With r2SCAN meta-GGA, we obtain for TaNb11 (space group Cmmm) a volume per atom of 18.0 Å^3/atom.
Calculations on VO2 (space group P2_1/c) with DFT-LDA yield a volume per atom of 8.8 Å^3/atom. In the lab, VO2 (P21/c) shows a volume of 9.84 Å³/atom (diffraction).
Calculations on Ru9Rh (space group P-6m2) with SevenNet-0 (machine-learned potential) yield a volume per atom of 14.0 Å^3/atom.
With MACE-MPA-0 (machine-learned potential), we obtain for Nb11Ru (space group Immm) (-1.5% uniaxial strain along [010]) a volume per atom of 17.6 Å^3/atom.
Calculations on GaPt2Fe (space group I4/mmm) (-1% uniaxial strain along [001]) with WC yield a volume per atom of 14.1 Å^3/atom.
Calculations on Zn2LaGeP (space group Cmcm) with DFT (PBEsol) yield a volume per atom of 19.9 Å^3/atom.
With SOGGA11, we obtain for Ni7W (space group P-6m2) (-1.5% uniaxial strain along [1-100]) a volume per atom of 12.1 Å^3/atom.
Calculations on GaPd2SrP (space group I4mm) with r2SCAN meta-GGA yield a volume per atom of 18.9 Å^3/atom.
With r2SCAN meta-GGA, we obtain for V5Ru3 (space group P4/mmm) (+2.25% biaxial strain in the (001) plane) a volume per atom of 13.6 Å^3/atom.
With HSE06 hybrid DFT, we obtain for Ba2Sr2PbGeS8 (space group Pm) a volume per atom of 28.2 Å^3/atom.
With DFT (PBEsol), we obtain for PbSnPd6Zn4 (space group C2/m) a volume per atom of 15.4 Å^3/atom.
Calculations on MoFePb2O6 (space group I4/m) with DFT (PBEsol) yield a volume per atom of 12.4 Å^3/atom.
With DFT (PBEsol), we obtain for AlLaSrO4 (space group I4mm) a volume per atom of 12.5 Å^3/atom.
Calculations on HfTiRuCo (space group P4mm) with PET-OMat-S (machine-learned potential) yield a volume per atom of 15.2 Å^3/atom.
With MACE-MPA-0 (machine-learned potential), we obtain for Cr3C2 (space group Pnma) (at 4.5 GPa) a volume per atom of 8.4 Å^3/atom. When Cr3C2 (Pnma) at ambient pressure is measured, the volume is 8.98 Å³/atom (diffraction).
With mBEEF, we obtain for Sr3Pb3N2Bi2 (space group P-3m1) (at 2 GPa) a volume per atom of 26.8 Å^3/atom.
Calculations on Mn4CaBaAs4 (space group Pm) (+2% biaxial strain in the (001) plane) with PET-OMat-S (machine-learned potential) yield a volume per atom of 20.8 Å^3/atom.
Calculations on GeH3Cl (space group Cmc2_1) (at 2 GPa) with MACE-MPA-0+D3(BJ) (machine-learned potential) yield a volume per atom of 14.8 Å^3/atom.
Calculations on Ga4InAlPd2La2 (space group Pmm2) with DFT (PBEsol) yield a volume per atom of 20.3 Å^3/atom.
Calculations on ReRb2CsO4 (space group I-4) with DFT (PBEsol) yield a volume per atom of 21.6 Å^3/atom.
Calculations on In3Zr2Hf3 (space group Immm) with r2SCAN meta-GGA yield a volume per atom of 21.9 Å^3/atom.
With r2SCAN meta-GGA, we obtain for YGeTaO6 (space group P312) (-3% biaxial strain in the (0001) plane) a volume per atom of 11.9 Å^3/atom.
Calculations on Sr2PdAl (space group R3m) with DFT (PBEsol) yield a volume per atom of 33.1 Å^3/atom.
Calculations on Rh2CrCa (space group P4/mmm) (at 12 GPa) with OFR2 yield a volume per atom of 14.8 Å^3/atom.
Calculations on Ba2CdSeO6 (space group Fm-3m) with r2SCAN meta-GGA yield a volume per atom of 13.7 Å^3/atom.
With MEAM (force field), we obtain for Ni2CoFe5 (space group I4/mmm) (+2% biaxial strain in the (001) plane) a volume per atom of 11.7 Å^3/atom.
With SevenNet-0 (machine-learned potential), we obtain for B3 BeS a volume per atom of 14.5 Å^3/atom.
Calculations on ZnHg2SSe2 (space group P3m1) (at 1.5 GPa) with MS-B86bl yield a volume per atom of 20.8 Å^3/atom.
Calculations on Ag5FI4 (space group I4/mmm) with PET-MAD-S 1.6+D3(BJ) (machine-learned potential) yield a volume per atom of 27.1 Å^3/atom.
Calculations on IrSi (space group P21/c) (+2.4% biaxial strain in the (001) plane) with r2SCAN meta-GGA yield a volume per atom of 14.1 Å^3/atom. As measured, unstrained IrSi (Pnma) has a volume of 13.99 Å³/atom (diffraction).
Calculations on AlGa2B2As5 (space group R3m) (R3m order with 30% unlike pairs) with SevenNet-0 (machine-learned potential) yield a volume per atom of 19.2 Å^3/atom.
With DFT (PBEsol), we obtain for Li3Rh2 (space group R-3m) (at 4 GPa) a volume per atom of 13.8 Å^3/atom.